Simulation summary

Ga2InP3 (I-4m2), -2.4% biaxial strain parallel to (001) by MS1 => volume per atom 21.6 Å^3/atom
SnBeLi2Te4 (I-4) by DFT (PBEsol) => E_form -0.50 eV/atom
Cd2KCsCl4Br2 (I4/mmm) by GAM => hole effective mass (harmonic mean over directions) 1.566 m₀, Voigt–Reuss–Hill shear modulus 11.91 GPa, VRH Young's modulus 31.20 GPa, maximum phonon frequency at Γ (simulation cell) 237.3 1/cm, Poisson's ratio from the Hill-averaged bulk and shear moduli 0.310, longitudinal acoustic velocity (polycrystalline average) 3.475 km s⁻¹
HfMoC (Fmmm) by DFT (PBEsol) => lowest q = 0 optical phonon frequency ν_opt (minus sign if imaginary) 104.3 1/cm, λ 0.775, electron mean free path (EMFP) at 300 K 3.147 nm
Ca4TeO3 (Pm-3m) by r2SCAN meta-GGA => hole effective mass (harmonic mean over directions) 0.532 m₀
Mg4GeSe5 (I4/m), +0.5% biaxial strain parallel to (001) by MACE-MPA-0 (machine-learned potential) => volume per atom 21.6 Å^3/atom
V2W2Ge3Si5 (P4mm) by DFT-LDA => DOS within ~0.4 eV of E_F 0.324 states/eV per atom
YAgSe2 (P2/m) by r2SCAN meta-GGA => hole effective mass (harmonic mean over directions) 0.688 m₀
CsCuS (Cmcm) by DFT (PBEsol) => volume per atom 32.5 Å^3/atom
NbRb2CsSe3Te (Cm), [010] axis strained uniaxially by +3% by MS0 => volume per atom 41.3 Å^3/atom
Sn2Sb3As3 (Fmm2) by BEEF-vdW => DOS within ~0.4 eV of E_F 0.434 states/eV per atom
Zn4Zr3Hf (Im-3m) by r2SCAN meta-GGA => E_form -0.30 eV/atom
2H-CuScO2 (P63/mmc) by optB88-vdW => calculated VBM–CBM gap 2.51 eV [measured: CuScO2 (3-layer polytype, R-3m): optical gap 3.88 eV (powder, UV-vis absorption spectra)]
Nb3HfC4 (Pm-3m) by WC (remark: doubtful: it includes the strain energy of another functional's geometry) => E_form -0.79 eV/atom
LiTaO3 (Pm-3m) by HSE06 hybrid DFT => calculated VBM–CBM gap 3.80 eV [measured: LiTaO3 (R3c): band gap 4.7 eV]
galena (lead sulfide) by LAK => calculated VBM–CBM gap 1.26 eV [measured: band gap 0.42 eV (300 K)]
Mo2WTa3 (P4/mmm) by DFT (PBEsol) => bulk modulus K 252 GPa
GeSb4Se7 (P-3m1), +4.5% shear, axes [1-100] and [0001] by r2SCAN+rVV10 => mean NN distance 2.790 Å, minimum first-shell distance around Sb 2.768 Å, longest Sb bond length in the first coordination shell 3.001 Å
CClN (Pmmn), pressure: 1.5 GPa by HISS => calculated minimum direct band gap 8.136 eV
RbKBaSnI6 (R3) by AM05 => E_form -1.34 eV/atom
SrRbCO3F (P-6m2) by DFT (PBEsol) => static dielectric constant 7.7
Zn3HgSe2Te2 (P3m1), [11-20] axis strained uniaxially by -1.5% by N12 => strain energy 1.081 meV/atom, uniaxial tensile stress (negative in compression) -0.808 GPa
Pt5Mn (Cmmm), -2% biaxial strain parallel to (010) by HISS => calculated VBM–CBM gap 0.00 eV
Lu3LaTe4F4 (Imm2) by r2SCAN meta-GGA => lowest q = 0 optical phonon frequency ν_opt (minus sign if imaginary) 57.50 1/cm